r²SCAN+U predicts that clinopyroxene MgFeSi2O6 in C2/c (remark: the magnetic order is undecided) has a largest site-resolved magnetic moment of 3.38 μ_B, a saturation magnetisation μ_0M_s of 0.00 T and a ferromagnetic stabilization energy relative to the lowest competing magnetic order of 0.0 meV per magnetic atom.
r²SCAN+rVV10 gives hexagonal Gd2O2S in P-3m1 a largest site-resolved magnetic moment of 6.86 μ_B, a saturation magnetisation μ_0M_s of 0.00 T and a ferromagnetic stabilization energy relative to the lowest competing magnetic order of -6 meV per magnetic atom. Measurements on it find an ordered moment of 6.78 μB (powder, for Gd, 1.8 K, magnetisation plateau above 12 T).
r²SCAN+rVV10 gives Na2OsTaO6 in C2/m a largest site-resolved magnetic moment of 1.21 μ_B, a saturation magnetisation μ_0M_s of 0.00 T, a magnitude of the spin polarization at the Fermi level of 0.0 % and a ferromagnetic stabilization energy relative to the lowest competing magnetic order of -176.9 meV per magnetic atom.
r²SCAN gives Nb2W2Co3 in P6/mmm a largest site-resolved magnetic moment of 1.62 μ_B, a saturation magnetisation μ_0M_s of 0.00 T, a magnitude of the spin polarization at the Fermi level of 0.0 % and a ferromagnetic stabilization energy relative to the lowest competing magnetic order of -39.7 meV per magnetic atom.
r²SCAN predicts that Ti2NiPt in Pmm2 (remark: the magnetic order is undecided) has a largest site-resolved magnetic moment of 0.28 μ_B, a saturation magnetisation μ_0M_s of 0.00 T, a magnitude of the spin polarization at the Fermi level of 0.0 % and a ferromagnetic stabilization energy relative to the lowest competing magnetic order of -2 meV per magnetic atom.
r²SCAN gives NaCr5Se8 in C2/m a largest site-resolved magnetic moment of 3.42 μ_B, a saturation magnetisation μ_0M_s of 0.60 T, a magnitude of the spin polarization at the Fermi level of 92 % and a ferromagnetic stabilization energy relative to the lowest competing magnetic order of 32 meV per magnetic atom.
PBE predicts that Mn3GaC in R-3m has a largest site-resolved magnetic moment of 1.49 μ_B, a saturation magnetisation μ_0M_s of 0.00 T, a magnitude of the spin polarization at the Fermi level of 0.0 % and a ferromagnetic stabilization energy relative to the lowest competing magnetic order of -5 meV per magnetic atom. Experiment gives Mn3GaC (cubic perovskite, Pm-3m) a saturation moment per atom of 0.852 μB (ferromagnetic cubic phase). Experiment gives Mn3GaC (cubic perovskite type, Pm-3m) an ordered moment of 1.8 μB (for Mn, 4.2 K, antiferromagnetic state, neutron diffraction).
PBEsol predicts that Mn2Hg15S3 in P-6m2 (remark: the magnetic order is undecided) has a largest site-resolved magnetic moment of 1.78 μ_B, a saturation magnetisation μ_0M_s of 0.10 T, a magnitude of the spin polarization at the Fermi level of 14 % and a ferromagnetic stabilization energy relative to the lowest competing magnetic order of 1 meV per magnetic atom.
r²SCAN gives Ti2V2C3P in P63/mmc a largest site-resolved magnetic moment of 0.12 μ_B, a saturation magnetisation μ_0M_s of 0.04 T, a magnitude of the spin polarization at the Fermi level of 11 % and a ferromagnetic stabilization energy relative to the lowest competing magnetic order of 0.6 meV per magnetic atom.
PBE predicts that Gd9O6N5 in P2/m has a largest site-resolved magnetic moment of 6.84 μ_B, a saturation magnetisation μ_0M_s of 0.26 T and a ferromagnetic stabilization energy relative to the lowest competing magnetic order of -7 meV per magnetic atom.
r²SCAN gives Gd4Pt3Tl4 in P-43m a largest site-resolved magnetic moment of 7.21 μ_B, a saturation magnetisation μ_0M_s of 1.26 T, a magnitude of the spin polarization at the Fermi level of 26 % and a ferromagnetic stabilization energy relative to the lowest competing magnetic order of 33 meV per magnetic atom.
r²SCAN gives Mn3Ge2 in C2/m a largest site-resolved magnetic moment of 4.32 μ_B, a saturation magnetisation μ_0M_s of 0.00 T, a magnitude of the spin polarization at the Fermi level of 0.0 % and a ferromagnetic stabilization energy relative to the lowest competing magnetic order of -10 meV per magnetic atom.